DFT results

* hexagonal N7 Nb4 Ta2 V1 [P-6m2, No. 187]: SevenNet-0 (machine-learned potential) Hill shear modulus 132.5 GPa, Hill-averaged Young's modulus 350.1 GPa, elastic stiffness coefficient c11 480.8 GPa, elastic stiffness coefficient c12 240.2 GPa, elastic stiffness coefficient c13 198.9 GPa, elastic stiffness coefficient c33 729.5 GPa
* tetragonal ordered Mg0.5Zn0.5O [P-4m2, No. 115], (100) face, 4.9 Å film: HISS calculated band gap 4.36 eV; vs observed: Mg0.5Zn0.5O (alloy, P63mc): band gap 4.5 eV (film)
* orthorhombic Ag1 Sc1 Se4 Zr1 [Imma, No. 74], Sc-site Lu, 1 in 4: HSE06 substitution energy E_sub -0.24 eV
* cubic Ag2 Sn1 Zr1 [Fm-3m, No. 225]: MACE-MPA-0 (machine-learned potential) mean atomic volume 20.0 A^3/atom
* tetragonal Co4 Ir3 Pt1 [P4mm, No. 99], (110) face, 3.7 Å film: r2SCAN near-E_F spin polarization -15.86 %, maximum site-projected spin moment 2.190 μ_B
* Ru5CoAl6 [P4/mmm], neutral Ru vacancy (site 3 of 3), 24-atom cell: r2SCAN+SOC electronic DOS in a window of about ±0.4 eV centered on the Fermi energy 0.627 states/eV per atom
* triclinic Pb3 S2 Te1 [P-1, No. 2]: HSE06 calculated maximum gap around the Fermi energy 1.013 eV, calculated HOMO-LUMO gap 1.013 eV
* tetragonal Br4 Cs5 H1 [I4/mmm, No. 139]: PBEsol elastic stiffness coefficient c13 3.34 GPa, elastic stiffness coefficient c33 27.72 GPa, elastic stiffness coefficient c44 3.21 GPa, Poisson's ratio (Voigt–Reuss–Hill average) 0.291, polycrystalline longitudinal elastic wave velocity v_l 2.298 km/s, transverse wave speed c_T in a polycrystalline solid 1.248 km/s
* triclinic As2 Ga3 In4 Sb5 [P1, No. 1], neutral vacant As site (next to 4 Ga and 2 In), 28-atom cell, from the pure elements: HSE06 (remark: doubtful: it includes the strain energy of another functional's geometry) E_form 0.35 eV
* TiNb2TaC4 [P4/mmm], Mo substituting for Ta, 1 in 4: HSE06 electronic DOS in a window of about ±0.4 eV centered on the Fermi energy 0.294 states/eV per atom
* monoclinic Ag3 Al5 Cu2 [Cm, No. 8], Al-site Zn (next to 1 Ag, 6 Al and 5 Cu), 1 in 15: PBEsol substitution energy E_sub -0.09 eV
* VW2 [I4/mmm], Sn substituting for V, 1 in 9: MACE-MPA-0 (machine-learned potential) substitution energy E_sub 2.13 eV
* kesterite Cu2ZnSnS4, Zn-site Sc, 1 in 4: PBEsol substitution energy E_sub -1.55 eV
* orthorhombic H1 Mg1 N1 [Ama2, No. 40], N-site C, 1 in 16: r2SCAN calculated maximum gap around the Fermi energy 1.464 eV, calculated HOMO-LUMO gap 1.142 eV
* monoclinic Eu1 O4 Ta1 [C2/c, No. 15]: MS-PBEl electronic DOS in a window of about ±0.4 eV centered on the Fermi energy 0.499 states/eV per atom, near-E_F spin polarization 99.64 %, maximum site-projected spin moment 5.962 μ_B
* CoVO4 [C2/m]: PBEsol calculated maximum gap around the Fermi energy 0.454 eV, calculated HOMO-LUMO gap 0.454 eV
* tetragonal Cu1 In1 Pt2 [I4/mmm, No. 139]: OFR2 electronic DOS in a window of about ±0.4 eV centered on the Fermi energy 0.296 states/eV per atom
* Ag2CrO2 [P-3m1], (10-10) surface, 5.0 Å film: HSE06 total magnetic moment per atom 0.56 μB per atom
* MoNiAu2 [P4mm], (110) surface, 7.8 Å film: r2SCAN ⟨d_NN⟩ 2.567 Å, film thickness measured between the outermost atomic centers 6.250 Å, shortest interatomic distance d_min 2.413 Å
* Hf6CuGa2 [P-62m], neutral Ga-on-Hf antisite (14-fold site), 27-atom cell, from the pure elements: r2SCAN-L (remark: doubtful: it includes the strain energy of another functional's geometry) E_form -0.15 eV
* Al4GeSiO10 [Amm2], S substituting for O (site 4 of 6), 1 in 30: HSE12 (remark: doubtful: the cell isn't fully relaxed) calculated maximum gap around the Fermi energy 4.943 eV, calculated HOMO-LUMO gap 4.943 eV
* monoclinic Bi1 In3 S6 [P21/m, No. 11], (010) face, 3.9 Å film: HSE06 valence band maximum below the vacuum level 6.77 eV
* CuCrO2 [C2/m], neutral H interstitial, 32-atom cell: PBEsol total magnetic moment per cell 1 μ_B, maximum site-projected spin moment 2.683 μ_B
* tetragonal Au2 Ba1 Ga1 Mg1 [I-4m2, No. 119], (100) face, 6.6 Å film: PET-MAD-S 1.6 (machine-learned potential) surface formation energy 0.86 J m⁻²